First-principles data

C15 Ir$_{2}$Lu
functional: PET-MAD (a learned potential that was trained on r2SCAN), at its own relaxed structure and not DFT's
E$_{form}$: -0.8 eV atom⁻¹

Ga$_{5}$O$_{12}$Y$_{3}$ garnet
functional: GGA-PBE
E$_{form}$: -2.5 eV atom⁻¹

Ge$_{3}$Mo$_{5}$ (space group P6$_{3}$/mcm, no. 193)
functional: SCAN
E$_{form}$: 0.0 eV atom⁻¹

marcasite-type RuSb$_{2}$
functional: LDA
E$_{form}$: -0.3 eV atom⁻¹
measured: formation enthalpy -50.4 kJ/mol (give or take 0.016, by direct synthesis calorimetry)

CuSiO3·H2O (space group R-3)
functional: GGA-PBE
E$_{form}$: -1.5 eV atom⁻¹
measured: formation enthalpy -324.8 kcal/mol for CuSiO3(H2O) (dioptase)

α-SrSiO3 (space group C2/c), on the r2SCAN structure
functional: RPA
E$_{form}$: -3.3 eV atom⁻¹
measured: formation enthalpy -371.2 kcal/mol (single crystal, 298 K)

C15 LaPt2 (space group Fd-3m)
functional: r²SCAN
E$_{form}$: -1.2 eV atom⁻¹

AgGaTe2 (space group I-42d)
functional: r²SCAN
E$_{form}$: -0.3 eV atom⁻¹
measured: formation enthalpy -140.2 kJ/mol

CsCl-type NiTi
functional: BEEF-vdW
E$_{form}$: -0.3 eV atom⁻¹
measured: formation enthalpy -67.7 kJ/mol (B2, 298.15 K, calorimetry)

GdIn3 (space group Pm-3m)
functional: r2SCAN+D4
E$_{form}$: -0.5 eV atom⁻¹

γ-Ag$_{2}$O$_{4}$W (space group Fd-3m, no. 227)
functional: r2SCAN+D3
remark: D3 may have made this false
E$_{form}$: -1.4 eV atom⁻¹
measured: Ag2O4W (phase not stated): formation enthalpy -221.2 kcal/mol (298 K)

L12 Pt$_{3}$Y (space group Pm-3m, no. 221)
functional: HSE
E$_{form}$: -1.1 eV atom⁻¹
measured: formation enthalpy -0.9007 eV/atom (direct synthesis calorimetry)

Cs$_{2}$MgSe$_{8}$Sn$_{3}$ (space group P2$_{1}$2$_{1}$2$_{1}$, no. 19)
functional: RPBE
remark: it relaxed far from the starting structure
E$_{form}$: -0.8 eV atom⁻¹

InMnNi$_{2}$ (space group Fm-3m, no. 225)
functional: BEEF-vdW
E$_{form}$: -0.1 eV atom⁻¹
measured: formation enthalpy -98 kJ/mol, or -0.254 eV per atom (give or take 0.021, by direct reaction calorimetry)

B$_{6}$Na$_{3}$O$_{13}$V (space group P2$_{1}$2$_{1}$2$_{1}$, no. 19)
functional: rev-vdW-DF2
E$_{form}$: -2.5 eV atom⁻¹

orthorhombic BaBr2 (space group Pnma)
functional: AM05
E$_{form}$: -2.2 eV atom⁻¹
measured: formation enthalpy -755 kJ/mol, or -2.61 eV/atom (298 K)

MnNi (space group P4/mmm, no. 123)
functional: AM05
E$_{form}$: -0.1 eV atom⁻¹

gamma-Ni$_{2}$O$_{4}$Si
functional: LAK
E$_{form}$: -2.1 eV atom⁻¹
measured: formation enthalpy -1390 kJ/mol, or -2.058 eV/atom (powder, 298.15 K)

RuSe$_{2}$ (space group Pa-3, no. 205)
functional: GGA-PBEsol
E$_{form}$: -0.5 eV atom⁻¹
measured: formation enthalpy -160 kJ/mol (at 298 K, from decomposition pressures)

AgIO3 (space group Pca21)
functional: vdW-DF-cx
E$_{form}$: -0.3 eV atom⁻¹
measured: formation enthalpy -171 kJ/mol (at 298 K, from a thermochemical table)

BiMnO3 (space group C2/c)
functional: vdW-DF-cx
E$_{form}$: -1.5 eV atom⁻¹

V5Si3 (space group I4/mcm)
functional: BLYP
E$_{form}$: -0.4 eV atom⁻¹
measured: formation enthalpy -395 kJ/mol

Bi$_{2}$Br$_{9}$Cs$_{3}$ perovskite
functional: r2SCAN0
E$_{form}$: -1.5 eV atom⁻¹

rhombohedral Sb$_{2}$Te$_{3}$ (space group R-3m, no. 166)
functional: BLYP
remark: it relaxed far from the starting structure
E$_{form}$: -0.1 eV atom⁻¹
measured: formation enthalpy -56.5 kJ/mol, or -0.117 eV/atom (rhombohedral, 298 K)